First-principles data

Formula & Space group & Case & Theory & Remark & Result & observed \\
\hline
HfTa5Mo6 & Immm & (001) surface, 13.6 Å film & GGA-PBEsol & - & E_surf 2.95 J m-2 & - \\
2H-tantalum(IV) selenide & P6₃/mmc & Pt_Ta center, 1-in-8 replacement & r2SCAN+rVV10 & doubtful: the cells may differ in a second way, such as a distortion that only some of them made, so their differences needn't come from the stated change & D(E) averaged from about 0.4 eV below to about 0.4 eV above EF 0.398 states/eV per atom & - \\
V5PtC2 & Immm & - & MACE-MPA-0 (machine-learned potential) & - & heat of formation -0.47 eV per atom & - \\
Mn3Se4Te2 & P3m1 & - & HSE & - & largest local magnetic moment (spin contribution) 3.915 μB & - \\
orthorhombic MnReTa₂ & Pmma & - & HSE & - & bulk modulus K 277 GPa & - \\
hexagonal Li₂Ba₂SbBi & P6̄m2 & (112̄0) facet, film thickness 12.3 Å & HSE & - & ionisation energy 3.54 eV & - \\
orthorhombic AuKSe & Cmcm & - & r²SCAN & - & calculated largest energy gap near the Fermi level 2.229 eV; calculated gap between the highest occupied and lowest unoccupied levels 2.229 eV & - \\
cubic yttrium sesquioxide & - & Ba_Y center (site 1 of 2), 1-in-16 replacement & SOGGA & - & net μ_spin per cell 0.996 μB; largest local magnetic moment (spin contribution) 0.064 μB & - \\
monoclinic PtRb₄AsP & C2/m & - & MACE-MPA-0 (machine-learned potential) & - & bulk modulus K 15 GPa & - \\
orthorhombic Cu₁₃Au₃ & Amm2 & Ag_Au center (next to 2 Au and 10 Cu), 1-in-6 replacement & r²SCAN & - & substitutional energy 0.39 eV & - \\
CuTa2O6 & P-1 & (001) surface, 11.9 Å film & GGA-PBEsol & not the ground state & magnetization M 0.11 μB/atom & - \\
rhombohedral NbSrO₃ & R3̄c & (112̄0) facet, film thickness 5.7 Å & HSE & - & work function 2.78 eV & - \\
pyrite-type zinc dioxide & - & P_O center, 1-in-32 replacement & HSE & - & calculated largest energy gap near the Fermi level 2.412 eV; calculated gap between the highest occupied and lowest unoccupied levels 0.718 eV; net μ_spin per cell 1 μB; largest local magnetic moment (spin contribution) 0.250 μB & ZnO2 (Pa-3): band gap = 4.5 eV (nanostructure, optical measurement) \\
tetragonal NbTiSb & I4mm & - & GGA-PBEsol & - & lowest Γ-point phonon frequency excluding acoustic modes (imaginary reported as negative) 174.4 cm⁻¹ & - \\
tetragonal Rh₂BaGeP & I4mm & - & r²SCAN & - & heat of formation -0.99 eV per atom & - \\
tetragonal Cr₃B₂ & P4/mbm & (101) facet, film thickness 7.6 Å & HSE & - & D(E) averaged from about 0.2 eV below to about 0.2 eV above EF 0.434 states/eV per atom & - \\